Simulation summary

HfNiSi3(100) surface [Cmmm, No. 65], 5.8 Å thick by DFT (PBEsol) -> average DOS within approximately ±0.2 eV of the Fermi level 0.495 states/eV per atom
SrPt2GaAl(100) surface [I-4m2, No. 119], 6.3 Å thick by HSE06 hybrid DFT -> E_vac − EF 3.61 eV
HgBiAs(11-20) surface [R3m, No. 160], 8.0 Å thick by HSE06 hybrid DFT (remark: doubtful: this k-mesh is coarse for a metal) -> electron affinity 3.67 eV
InGaNSb(100) surface [Pmn21, No. 31], 5.7 Å thick by DFT-LDA -> electron affinity 4.63 eV
Ga2Al2N3As [Cm, No. 8], neutral Ga monovacancy (VGa) (site 4 of 4), 32-atom cell, μi = μi(pure element) by HSE06 hybrid DFT (remark: doubtful: it includes the strain energy of another functional's geometry) -> defect formation enthalpy ΔHf -0.11 eV
WV2O6 [P42/mnm] by LAK -> average DOS within approximately ±0.4 eV of the Fermi level 0.246 states/eV per atom, spin polarization near the Fermi level 99.49 %, largest atomic spin magnetic moment 1.806 Bohr magnetons [observed: ordered moment = 0.9 μB (for V, neutron powder diffraction)]
CoPd2Ni5 [R3m, No. 160], Ag incorporated on the Ni sublattice (AgNi) (site 4 of 5), dopant: Ag, 5% by r2SCAN meta-GGA -> average DOS within approximately ±0.4 eV of the Fermi level 1.050 states/eV per atom, spin polarization near the Fermi level -73.56 %, total magnetization of the cell 23.78 Bohr magnetons, largest atomic spin magnetic moment 2.016 Bohr magnetons
PbSn2S3 [P-1, No. 2], neutral Sn monovacancy (VSn) (site 1 of 2), 36-atom cell, μi = μi(pure element) by HSE06 hybrid DFT (remark: doubtful: it includes the strain energy of another functional's geometry) -> defect formation enthalpy ΔHf 2.41 eV
stannite-type CZTS, Pd incorporated on the Zn sublattice (PdZn), sublattice concentration 1/4 by r2SCAN meta-GGA -> a-axis length 5.419 Å, lattice parameter c 10.82 Å, average distance from the dopant site to its 4 nearest neighbors 2.377 Å, relative change in volume per atom 0.225 %
ZrVO4 [C2/m, No. 12] by r2SCAN+rVV10 (remark: doubtful) -> computed largest spacing between adjacent energy levels near the Fermi level 1.787 eV
Zr2FePd(110) surface [P4/mmm, No. 123], 4.5 Å thick by r2SCAN meta-GGA -> mean distance to the closest neighbouring atom 2.592 Å, distance between the top and bottom atomic planes of the slab 2.371 Å, shortest interatomic distance 2.542 Å
Co2Pt [I4/mmm], (110) surface, 3.7 Å film by BEEF-vdW -> E_vac − EF 5.21 eV
Cd2SnSe3S [Cm, No. 8] by r2SCANh (remark: doubtful: it includes the strain energy of another functional's geometry) -> formation energy referenced to the I-42m phases of Cd2SnSe4 and Cd2SnS4 1.895 meV per atom
W3MoS2Te6 [Pmm2], Sc substituting for W (site 3 of 3), 1 in 6 by MS1 (remark: doubtful: it includes the strain energy of another functional's geometry) -> energy of substitution -0.92 eV
TiBi2(010) surface [Fddd, No. 70], 7.6 Å thick by HSE06 hybrid DFT -> E_vac − EF 4.15 eV
ZnGa2SSe3 [P1, No. 1], neutral native Ga interstitial (Ga_i), 35-atom cell, μi = μi(pure element) by r2SCAN meta-GGA -> defect formation enthalpy ΔHf 2.72 eV
V5Cr [P63/mmc, No. 194] by SevenNet-0 (machine-learned potential) -> B0 209 GPa
ZrGa2Al3, film with its surfaces parallel to the (001) planes, film thickness ~12 Å, plane indexed on the ordered lattice, Ge replacing the outermost Al atoms by DFT (PBEsol) -> E_vac − EF 4.19 eV
Na2Tl6TeBr7 [Imm2, No. 44], dopants close together by SCAN+rVV10 (remark: doubtful: it includes the strain energy of another functional's geometry) -> pair interaction energy (negative = attractive) -0.525 eV
MgCeNi4 [F-43m, No. 216], Cu incorporated on the Ni sublattice (CuNi), sublattice concentration 1/32 by r2SCAN meta-GGA (remark: doubtful) -> total magnetization of the cell 0.450 Bohr magnetons, largest atomic spin magnetic moment 0.102 Bohr magnetons
Ti2Si3Nb2C7 [Cm], Ta substituting for Nb (site 2 of 2), 1 in 6 by r2SCAN meta-GGA -> average DOS within approximately ±0.4 eV of the Fermi level 0.268 states/eV per atom
Sc3RhNi2(110) surface [P4/mmm, No. 123], 6.6 Å thick by r2SCAN+rVV10 -> E_vac − EF 3.89 eV
Hf2NbPd9 [P4/mmm, No. 123], Mo incorporated on the Hf sublattice (MoHf), sublattice concentration 1/4 by OFR2 (remark: doubtful: it includes the strain energy of another functional's geometry) -> energy of substitution 3.39 eV
ZrTiFe2Ir2Al2 [P-4m2, No. 115], neutral Ir antisite on the Al site (IrAl) (site 1 of 2), 32-site supercell by r2SCAN+rVV10 (remark: doubtful: the moment doesn't fit the electron count, so bands are partly filled on this k-mesh) -> total magnetization of the cell 2.979 Bohr magnetons, largest atomic spin magnetic moment 1.650 Bohr magnetons
Ti2NbMo3 [C2, No. 5], Hf incorporated on the Mo sublattice (HfMo) (next to 6 Mo, 4 Nb and 4 Ti), sublattice concentration 1/12 by r2SCAN meta-GGA -> average DOS within approximately ±0.4 eV of the Fermi level 0.982 states/eV per atom
Zn3SSeTe [Imm2, No. 44] by TASK -> computed largest spacing between adjacent energy levels near the Fermi level 2.528 eV, computed HOMO-LUMO energy gap ΔEHL 2.528 eV
Cs3RbCa2H8 [Amm2, No. 38] by AK13 -> computed VBM–CBM gap 5.67 eV
TiAu9 [C2/m, No. 12], In incorporated on the Au sublattice (InAu) (site 2 of 5), sublattice concentration 1/27 by GAM -> average DOS within approximately ±0.4 eV of the Fermi level 0.448 states/eV per atom
Mg3Ru(100) surface [I4/mmm, No. 139], 8.2 Å thick by DFT (PBEsol) -> average DOS within approximately ±0.2 eV of the Fermi level 0.752 states/eV per atom
Ti2ZrMoSe8 [C2/m] by HSE06 hybrid DFT -> average DOS within approximately ±0.4 eV of the Fermi level 0.188 states/eV per atom, spin polarization near the Fermi level 65.59 %, largest atomic spin magnetic moment 1.772 Bohr magnetons
Co2NiTe6 [P-31m, No. 162], two-dimensional crystal, 1-layer slab by r2SCAN meta-GGA -> E_vac − EF 5.06 eV
Y6Si2SbTe3 [P-1, No. 2] by OFR2 -> average DOS within approximately ±0.4 eV of the Fermi level 0.246 states/eV per atom